According to r2SCAN, tetragonal Ni$_3$Au$_4$ (space group I4/mmm) (remark: the magnetic order is undecided) has a largest atom-resolved magnetic moment of 0.74 Bohr magnetons, a μ_0M_s of 0.13 T, a magnitude of the spin polarization at the Fermi level of 23 % and an energy of the lowest non-ferromagnetic order relative to the ferromagnetic state of 1 meV per magnetic atom.

According to r2SCAN, the (10-10) surface of Ti3C2P (space group P63/mmc) has a surface energy per unit area of 1.92 J m-2.

At the r2SCANh, of the electrons alone, at long wavelengths level, calcite-type LuBO$_3$ shows a refractive index anisotropy (Δn) of 0.074 and a refractive index (RI) of 1.774.

According to Boltzmann equation in r2SCAN+rVV10, with Ag's mass set to 23, cubic AgIn$_5$S$_8$ (temperature: 300, grain: 50, mass of: Ag, mass: 23.0) has an average lattice thermal conductivity at 300 K (BTE, r2SCAN) with the atomic mass of one element changed of 3.44 W/m-K, a maximum directional κ$_L$ at 300 K from the r2SCAN phonon Boltzmann transport equation with one element's mass modified of 3.44 W/m-K, a κ$_{lat}$ along the lowest-conductivity axis (T = 300 K, BTE, r²SCAN, mass of one atomic species changed) of 3.44 W/m-K, a κ$_{lat}$ anisotropy ratio (max/min) at 300 K from the r2SCAN phonon BTE with mass substitution on a single element of 1.00, a mean phonon thermal conductivity of the isotopically pure crystal at 300 K from the Boltzmann transport equation in r2SCAN, with the mass of one element altered of 3.44 W/m-K and a mean relative phonon linewidth at 300 K (BTE, r2SCAN, one element's mass changed) of 3.03 %.

At the Boltzmann equation in r2SCAN+rVV10 level, monoclinic PbCu$_2$CdTe$_3$S (space group Cm) (remark: without scattering by electrons) shows a ratio of the largest to the smallest principal lattice thermal conductivity at 300 K in r2SCAN with van der Waals interactions of 1.46, a lowest directional κ$_L$ at 300 K (r2SCAN+vdW) of 2.33 W/m-K and a Tr(κ$_L$)/3 at 300 K from DFT (r2SCAN) and the Boltzmann transport equation of 3.02 W/m-K.

Experiment gives La4Ti3O12 (R-3) a band gap of 3.95 eV (powder, diffuse reflectance onset) and a band gap of 3.9 eV (powder, diffuse reflectance). At the HSE06 level, rhombohedral La$_4$Ti$_3$O$_{12}$ (space group R$\bar{3}$) shows a computed minimum direct energy gap of 4.65 eV, a computed E$_g$^SOC of 4.62 eV, a ρ$_{calc}$ of 6.37 g/cm3 and an energy relative to competing phases of 28 meV per atom.

According to Boltzmann equation in r2SCAN, with Ta's mass set to 31, Mg2TaN3 (space group Cmc21) (temperature: 300, mass of: Ta, mass: 31.0) has an average lattice thermal conductivity at 300 K (BTE, r2SCAN) with the atomic mass of one element changed of 50.97 W/m-K, a maximum directional κ$_L$ at 300 K from the r2SCAN phonon Boltzmann transport equation with one element's mass modified of 59.12 W/m-K, a κ$_{lat}$ along the lowest-conductivity axis (T = 300 K, BTE, r²SCAN, mass of one atomic species changed) of 44.81 W/m-K, a κ$_{lat}$ anisotropy ratio (max/min) at 300 K from the r2SCAN phonon BTE with mass substitution on a single element of 1.32, a mean phonon thermal conductivity of the isotopically pure crystal at 300 K from the Boltzmann transport equation in r2SCAN, with the mass of one element altered of 54.32 W/m-K and a mean relative phonon linewidth at 300 K (BTE, r2SCAN, one element's mass changed) of 0.54 %.

Experiment gives SiC (phase not stated) a mean surface energy of 2.8 J/m² (ceramic). At the r2SCAN level, the (20-21) surface of 6H-SiC (space group P63mc) (remark: may be polar) shows a surface energy per unit area of 3.57 J m-2.